Compound & Symmetry & Case & Theory & Cell volume per atom [Å^3/atom] & experiment \\
\hline
Hg$_{3}$SSe$_{2}$ & #119 & - & r²SCAN & 28.6 & - \\
ZrCdAu$_{6}$Se$_{6}$ & #146 & +0.75% biaxial strain in the (0001) plane & GGA-PBEsol & 24.4 & - \\
ordered Ge$_{0.125}$Si$_{0.875}$ & #25 & - & DFT-LDA & 19.8 & - \\
theta-TaN & #187 & at 6 GPa & PET-OMat-S (machine-learned potential) & 10.8 & TaN (P-6m2) at ambient pressure: volume 10.78 Å³/atom (diffraction) \\
ordered In$_{0.5}$Ga$_{0.5}$Se & #123 & - & DFT-LDA & 21.7 & - \\
MnCoFe6 & Pmm2 & at 12 GPa & GGA-PBEsol & 9.6 & - \\
MnSr$_{2}$B$_{6}$O$_{12}$ & #148 & - & PBE+U & 11.5 & - \\
cubic perovskite TiPbO$_{3}$ & - & - & GGA-PBEsol & 12.0 & TiPbO3 (P4mm): volume 12.67 Å³/atom (158 K, diffraction) \\
ordered PbS$_{0.5}$Te$_{0.5}$ & #166 & +0.5% biaxial strain in the (11-20) plane & GGA-PBEsol & 29.4 & - \\
antifluorite K$_{2}$Se & #225 & -1.5% biaxial strain in the (001) plane & DFT-LDA & 34.2 & unstrained K2Se (Fm-3m): volume 37.69 Å³/atom (diffraction) \\
rhombohedral Sb2Se3 & R-3m & - & r2SCAN+rVV10 & 27.2 & Sb2Se3 (Pnma): volume 27.09 Å³/atom (diffraction) \\
In & Im-3m & - & r2SCAN+rVV10 & 26.1 & In (I4/mmm): volume 25.49 Å³/atom (diffraction) \\